1. Ti2Pt2GeSi (#115): r2SCAN (remark: without LO-TO splitting) highest zone-center phonon 343 cm⁻¹
2. wurtzite AlSb (P63mc): r²SCAN+D3(BJ) (remark: without LO-TO splitting) highest zone-center phonon 331 cm⁻¹; vs experiment: AlSb (F-43m): highest zone-centre phonon 319 cm⁻¹ (infrared reststrahlen reflectivity)
3. In2Al2BN5 (#160): PET-MAD-S 1.6 (machine-learned potential) (remark: without LO-TO splitting) highest zone-center phonon 1185 cm⁻¹
4. HfZr3O8 (#21): MACE-MPA-0+D3(BJ) (machine-learned potential) (remark: without LO-TO splitting) highest zone-center phonon 705 cm⁻¹
5. CuAu-ordered InGaP2: r2SCAN (remark: without LO-TO splitting) highest zone-center phonon 346 cm⁻¹; vs experiment: InGaP2 (alloy, F-43m): highest zone-centre phonon 372 cm⁻¹ (infrared transmission)
6. zinc-blende HgSe, +4.5% biaxial strain in the (001) plane: PET-OMAD-S (machine-learned potential) (remark: without LO-TO splitting) highest zone-center phonon 124 cm⁻¹; vs experiment: unstrained HgSe (F-43m): highest zone-centre phonon 133 cm⁻¹ (90 K, Raman scattering)
7. InGaAs2 (P3m1), -3% biaxial strain in the (10-10) plane: PBE (remark: without LO-TO splitting) highest zone-center phonon 250 cm⁻¹
8. La5Pb3Br (#193), on the lattice of La5Pb3Cl: PBEsol (remark: without LO-TO splitting) highest zone-center phonon 176 cm⁻¹
9. Pt5Pd3Si8 (#6): PET-OMAD-S (machine-learned potential) (remark: without LO-TO splitting) highest zone-center phonon 402 cm⁻¹
10. NiTi2 (#225): MACE-MPA-0 (machine-learned potential) (remark: without LO-TO splitting) highest zone-center phonon 205 cm⁻¹
11. Y2ScInN4 (#160): PET-MAD-S 1.6+D3(BJ) (machine-learned potential) (remark: without LO-TO splitting) highest zone-center phonon 621 cm⁻¹
12. NbAs (#109), -1.5% uniaxial strain along [100]: PBE (remark: without LO-TO splitting) highest zone-center phonon 264 cm⁻¹; vs experiment: unstrained NbAs (body-centred tetragonal, non-centrosymmetric (C4v), I41md): highest zone-centre phonon 275 cm⁻¹ (single crystal, 300 K, Raman spectroscopy)
13. TaNb3C4 (#166): MACE-MPA-0 (machine-learned potential) (remark: without LO-TO splitting) highest zone-center phonon 673 cm⁻¹
14. PtNi2CuAl2 (P4mm): PET-OMat-S (machine-learned potential) (remark: without LO-TO splitting) highest zone-center phonon 334 cm⁻¹
15. Sr2MnVO6 (#123): SevenNet-l3i5 (machine-learned potential) (remark: without LO-TO splitting) highest zone-center phonon 571 cm⁻¹
16. BaMgSeTe (#160): PBE (remark: without LO-TO splitting) highest zone-center phonon 209 cm⁻¹
17. Cd2SbCl (#156): PBE (remark: without LO-TO splitting) highest zone-center phonon 187 cm⁻¹
18. zinc-blende SnGe, at 1 GPa: GFN1-xTB (tight binding) (remark: without LO-TO splitting) highest zone-center phonon 235 cm⁻¹
19. Ba2ScTaO6 (#123), -3.6% biaxial strain in the (001) plane: r2SCAN (remark: without LO-TO splitting) highest zone-center phonon 705 cm⁻¹
20. La2TiFeS6 (#225): SevenNet-l3i5 (machine-learned potential) (remark: without LO-TO splitting) highest zone-center phonon 480 cm⁻¹
21. Pb3HfTi2O9 (P-3m1): MACE-MPA-0 (machine-learned potential) (remark: without LO-TO splitting) highest zone-center phonon 801 cm⁻¹
22. rock-salt PbSe (#225): LDA (remark: without LO-TO splitting) highest zone-center phonon 54 cm⁻¹; vs experiment: zone-centre TO phonon 44.4 cm⁻¹ (rock-salt)
23. Pt2Bi3 (#194): PBEsol (remark: without LO-TO splitting) highest zone-center phonon 129 cm⁻¹
24. TiSi (#65): r2SCAN (remark: without LO-TO splitting) highest zone-center phonon 366 cm⁻¹
25. La2YAlO6 (#156): SevenNet-l3i5 (machine-learned potential) (remark: without LO-TO splitting) highest zone-center phonon 674 cm⁻¹
26. cubic SrHfO3: PBEsol (remark: doubtful; without LO-TO splitting) highest zone-center phonon 597 cm⁻¹
27. Ti3Nb2Cr3N8 (Pm): SevenNet-0 (machine-learned potential) (remark: without LO-TO splitting) highest zone-center phonon 629 cm⁻¹
28. B2 GdCu: PET-OMat-S (machine-learned potential) (remark: without LO-TO splitting) highest zone-center phonon 119 cm⁻¹
29. Fe9PtPd2 (P4/mmm): EAM (force field) (remark: without LO-TO splitting) highest zone-center phonon 254 cm⁻¹
30. half-Heusler TiCoSb, at 4 GPa: rev-vdW-DF2 (remark: without LO-TO splitting) highest zone-center phonon 265 cm⁻¹; vs experiment: TiCoSb (half-Heusler, F-43m) at ambient pressure: highest zone-centre phonon 264 cm⁻¹ (300 K, Raman spectroscopy)
31. LiCu3Al4O8 (C2): SevenNet-l3i5 (machine-learned potential) (remark: without LO-TO splitting) highest zone-center phonon 781 cm⁻¹
32. KSn2AsBr2 (#187): rev-vdW-DF2 (remark: without LO-TO splitting) highest zone-center phonon 159 cm⁻¹